{"compound": "HfNbSe₂Te₂", "space_group": "P3̄m1, trigonal", "method": "optB88-vdW", "remark": "without LO-TO splitting", "top optical phonon [cm-1]": 245}
{"compound": "K₂GaF₅ (potassium gallium fluoride)", "space_group": "P4/mmm, tetragonal", "method": "DFT-PBEsol", "remark": "without LO-TO splitting", "top optical phonon [cm-1]": 520}
{"compound": "Cu₂SnTe₃ (copper tin telluride)", "space_group": "Imm2, orthorhombic", "method": "PET-OMat-S (machine-learned potential)", "remark": "without LO-TO splitting", "top optical phonon [cm-1]": 174}
{"compound": "ZnCrF₆ (zinc chromium fluoride)", "space_group": "R3̄, rhombohedral", "method": "DFT-PBEsol", "remark": "without LO-TO splitting", "top optical phonon [cm-1]": 627}
{"compound": "B2AsN", "space_group": "P-4m2", "system": "+1.5% biaxial strain in the (001) plane", "method": "MACE-MPA-0 (machine-learned potential)", "remark": "doubtful: it relaxed to a cell whose proportions differ from the given one's by over 8%; without LO-TO splitting", "top optical phonon [cm-1]": 770}
{"compound": "Na₂LiInBr₂Cl₄", "space_group": "P1, triclinic", "system": "uniaxially strained by +1.6% along [100], zero transverse strain", "method": "DFT-r2SCAN", "remark": "without LO-TO splitting", "top optical phonon [cm-1]": 265}
{"compound": "A15 V₃Pt", "system": "uniaxial strain ε = +1.5% along [110]", "method": "DFT-HSE06", "remark": "without LO-TO splitting", "top optical phonon [cm-1]": 281}
{"compound": "Mg₂SiO₄", "space_group": "Fd3̄m, cubic", "observed": "highest zone-centre phonon 837 cm⁻¹ (spinel, powder, micro-Raman)", "method": "DFT-PBEsol", "remark": "without LO-TO splitting", "top optical phonon [cm-1]": 808}
{"compound": "NiAu2In", "space_group": "P4/mmm", "method": "vdW-DF-C09", "remark": "without LO-TO splitting", "top optical phonon [cm-1]": 187}
{"compound": "vacancy-ordered double perovskite Cs2HfBr6", "space_group": "Fm-3m", "system": "started as I4/m", "method": "r2SCAN+D3(BJ)", "remark": "without LO-TO splitting", "top optical phonon [cm-1]": 203}
{"compound": "CsKNa₂Te₂ (cesium potassium sodium telluride)", "space_group": "P4mm, tetragonal", "method": "DFT-PBEsol", "remark": "without LO-TO splitting", "top optical phonon [cm-1]": 179}
{"compound": "LaY2LuO6", "space_group": "P3m1", "method": "DFT-HSE06", "remark": "without LO-TO splitting", "top optical phonon [cm-1]": 563}
{"compound": "Ag₂CdGeS₄", "space_group": "I4̄, tetragonal", "method": "MACE-MPA-0 (machine-learned potential)", "remark": "without LO-TO splitting", "top optical phonon [cm-1]": 331}
{"compound": "orthorhombic CsSnBr₃", "space_group": "Pnma, orthorhombic", "method": "DFT-PBEsol", "remark": "without LO-TO splitting", "top optical phonon [cm-1]": 171}
{"compound": "Ni₂Zn₂Ge (nickel zinc germanide)", "space_group": "P3̄m1, trigonal", "method": "DFT-r2SCAN", "remark": "without LO-TO splitting", "top optical phonon [cm-1]": 271}
{"compound": "ordered AlP₀.₈As₀.₂", "space_group": "Imm2, orthorhombic", "method": "PET-MAD-S 1.6 (machine-learned potential)", "remark": "without LO-TO splitting", "top optical phonon [cm-1]": 453}
{"compound": "ordered In₀.₈Ga₀.₂N", "space_group": "Imm2, orthorhombic", "method": "DFT-PBEsol", "remark": "without LO-TO splitting", "top optical phonon [cm-1]": 617}
{"compound": "Mg₃STe₂", "space_group": "P3̄m1, trigonal", "method": "DFT-PBEsol", "remark": "without LO-TO splitting", "top optical phonon [cm-1]": 302}
{"compound": "Y₂In₂AlN₅ (yttrium indium aluminum nitride)", "space_group": "R3̄m, rhombohedral", "method": "DFT-r2SCAN", "remark": "without LO-TO splitting", "top optical phonon [cm-1]": 643}
{"compound": "intermetallic Sc₃PtGa₂Al₃", "space_group": "P6̄2m, hexagonal", "method": "DFT-PBEsol", "remark": "without LO-TO splitting", "top optical phonon [cm-1]": 371}
{"compound": "CuHg₂AlS₄ (copper mercury aluminum sulfide)", "space_group": "I4̄, tetragonal", "method": "DFT-PBEsol", "remark": "without LO-TO splitting", "top optical phonon [cm-1]": 427}
{"compound": "Mg3HgTe4", "space_group": "P-43m", "system": "+1.5% uniaxial strain along [001]", "method": "AM05", "remark": "without LO-TO splitting", "top optical phonon [cm-1]": 277}
{"compound": "intermetallic NiAuIn", "space_group": "Imma, orthorhombic", "system": "uniaxial strain ε = +1% along [010]", "method": "DFT-r2SCAN", "remark": "without LO-TO splitting", "top optical phonon [cm-1]": 246}
{"compound": "CdInAsS", "space_group": "R3m, rhombohedral", "method": "DFT-r2SCAN", "remark": "without LO-TO splitting", "top optical phonon [cm-1]": 273}
{"compound": "ordered ZnSe₀.₅Te₀.₅", "space_group": "P3m1, trigonal", "system": "pressure: 1 GPa", "method": "DFT-HSE06", "remark": "without LO-TO splitting", "top optical phonon [cm-1]": 236}
{"compound": "LiTeO₃F", "space_group": "C2/m, monoclinic", "method": "rVV10", "remark": "without LO-TO splitting", "top optical phonon [cm-1]": 819}
{"compound": "Ba₂CaRuS₆ (barium calcium ruthenium sulfide)", "space_group": "I4/m, tetragonal", "method": "DFT-r2SCAN", "remark": "without LO-TO splitting", "top optical phonon [cm-1]": 392}
{"compound": "Sc₂AlN₃ (scandium aluminum nitride)", "space_group": "Immm, orthorhombic", "system": "pressure: 5 GPa", "method": "DFT-PBEsol", "remark": "without LO-TO splitting", "top optical phonon [cm-1]": 640}
{"compound": "intermetallic IrPt₄", "space_group": "I4/m, tetragonal", "method": "DFT-HSE06", "remark": "without LO-TO splitting", "top optical phonon [cm-1]": 179}
{"compound": "AuNiO₂ (gold nickel oxide)", "space_group": "P6₃/mmc, hexagonal", "method": "DFT-HSE06", "remark": "without LO-TO splitting", "top optical phonon [cm-1]": 609}
{"compound": "ZrMoS4", "space_group": "Pm", "method": "r2SCAN+D3(BJ)", "remark": "without LO-TO splitting", "top optical phonon [cm-1]": 391}
{"compound": "Ta₃Mn₃Ir₃Al₂Tl", "space_group": "Imm2, orthorhombic", "system": "(001)-plane biaxial strain: -2.25%", "method": "DFT-PBEsol", "remark": "without LO-TO splitting", "top optical phonon [cm-1]": 340}